EAM (force field) predicts that 3C-Ag has a Hill shear modulus of 29.67 GPa, a Young's modulus E in the Hill approximation of 81.30 GPa, a C11 of 124.3 GPa, a C12 of 94.06 GPa, a C44 of 46.47 GPa and a Poisson's ratio (Voigt–Reuss–Hill average) of 0.370. Experiment gives it a shear modulus of 30 GPa (polycrystal, annealed, commercial purity), a Young's modulus of 83 GPa (polycrystal, annealed, commercial purity), a C11 of 120 GPa (fcc, single crystal, 298 K), a C12 of 93.4 GPa (A1, single crystal, 298 K, adiabatic), a C44 of 46.1 GPa and a Poisson's ratio of 0.379 (298 K).
r²SCAN gives Sn3PbS4 in Pm-3m, #221 a Hill shear modulus of 32.09 GPa, a Young's modulus E in the Hill approximation of 81.50 GPa, a Poisson's ratio (Voigt–Reuss–Hill average) of 0.270, an isotropic aggregate V_P of 4.218 km/s, a transverse sound velocity v_t of the polycrystalline aggregate of 2.368 km/s and a Debye temperature from elastic constants of 268.0 K.
MACE-MPA-0 (machine-learned potential) gives Ni3Sn2Sb2 in C2/m, #12 a Hill shear modulus of 41.06 GPa and a Young's modulus E in the Hill approximation of 108.1 GPa.
PET-OMAD-S (machine-learned potential) gives Sn4Se7S in R3m a Hill shear modulus of 23.50 GPa, a Young's modulus E in the Hill approximation of 57.51 GPa, a highest phonon frequency at q = 0 for the cell used in the calculation of 275.2 1/cm, a mixing energy relative to SnS2 and SnSe2 in the Fd-3m structure of 2.753 meV per atom, a Poisson's ratio (Voigt–Reuss–Hill average) of 0.224 and an isotropic aggregate V_P of 3.396 km/s.